compound; symmetry; system; theory; calculated VBM–CBM gap [eV]; measured
TeO3; C2/m; ultrathin sheet, layer count 1; HSE06+D3; 4.57; bulk TeO3 (R-3c): optical gap = 3.1 eV (at an unstated temperature, by diffuse reflectance)